According to LDA (VWN), trigonal HgZn5S6 [P3m1] has a mh* (harmonic average over directions) of 0.464 m_e. At the r²SCAN+rVV10 level, hexagonal Mg6LuHf [P-6m2] shows a DOS within ~0.2 eV of EF of 0.561 states/eV per atom. According to PET-OMat-S (machine-learned potential), rhombohedral Li2BiNbO6 [R-3] has a shear modulus (VRH average) of 69.89 GPa, an isotropic Young's modulus in the Voigt–Reuss–Hill (VRH) scheme of 175.6 GPa, a c11 of 212.3 GPa, a c12 of 54.74 GPa, a c13 of 88.18 GPa and a c33 of 196.0 GPa. At the PBEsol level, rhombohedral Si2CGe [R3m] ((0001) in-plane biaxial strain of +1.6%) shows a theoretical energy gap of 0.0 eV. According to PBEsol, α-quartz BeF2 ((0001) in-plane biaxial strain of +1.5%) has a wavenumber of the lowest-lying optical phonon at the Brillouin zone centre (negative if imaginary) of 84.78 1/cm, a mean electronic dielectric constant ε∞ of 1.811, a direction-averaged n(0) of 1.346 and a birefringence (ne − no) of 0.001. In experiments on unstrained BeF2 (amorphous), the refractive index is 1.275 (at 589 nm). At the PBEsol level, trigonal EuGeN2 [P3m1] ((0001) in-plane biaxial strain of -2%) shows an atomic volume of 15 Å3/atom. At the r2SCAN level, orthorhombic LiBiI4 [Imma] shows a me* of 0.39 m_e. According to RPBE, rhombohedral LiAgF2 [R-3m] (uniaxial strain ε = -3% along [1-100]) has a me* of 1.03 m_e. According to GW (G0W0@PBEsol), trigonal Sc2InGaO6 [P-3m1] (uniaxial strain ε = +1.5% along [0001]) has a theoretical minimum direct band gap of 3.227 eV. At the GLLB-SC level, a 2D slab of SnPtSe4 shows a theoretical energy gap of 1.5 eV. At the PET-OMat-S (machine-learned potential) level, trigonal ScGa2Al3N6 [P3m1] (remark: without LO-TO splitting) shows a highest-frequency Γ mode without LO–TO splitting of 798 1/cm. According to r²SCAN+rVV10, hexagonal BN has an atomic volume of 9 Å3/atom. In experiments on it, the volume is 9.04 Å³/atom (diffraction).